Calculated properties

compound	space group	case	measured	method	remark	result
Mg2LaZn2Sn2	-	(11-20)-oriented film, slab thickness of about 9 Å, surface indexed in the ordered cell	-	HSE06	-	work function 3.89 eV
monoclinic ZrO2	P21/c, monoclinic	-	a = 5.148, b = 5.203, c = 5.316 Å (on the paper's own axes)	HSE06	-	lattice constant a 5.150 Å; lattice constant b 5.198 Å; lattice constant c 5.323 Å
Pb3O4	Pbam, orthorhombic	-	Pb3O4 (red lead, P42/mbc): band gap = 2.14 eV	rSCAN	-	calculated widest gap near the Fermi level 1.290 eV; calculated gap between filled and empty levels 1.290 eV
L12 NbRu3(3 1 1) surface	-	slab thickness = 5.8 Å	-	HSE06	-	work function 4.28 eV
IrNiSi	F-43m	-	-	r2SCAN	-	density of states within about 0.2 eV of the Fermi level 0.394 states/eV per atom; mean Fermi velocity 7.407 10⁵ m/s
Pd7In	Fm-3m, cubic	-	-	r²SCAN+SOC	-	density of states within about 0.4 eV of the Fermi level 1.130 states/eV per atom
BaMg2Au	R3m, rhombohedral	point defect Cd_Au, sublattice concentration 1/8	-	HSE06	-	density of states within about 0.4 eV of the Fermi level 0.616 states/eV per atom
Ge2SSe	Cm, monoclinic	point defect V_Se× (site 2 of 4), 48-atom host supercell, chemical potentials taken from the elemental phases	-	HSE06	doubtful: it includes the strain energy of another functional's geometry	defect formation energy 2.37 eV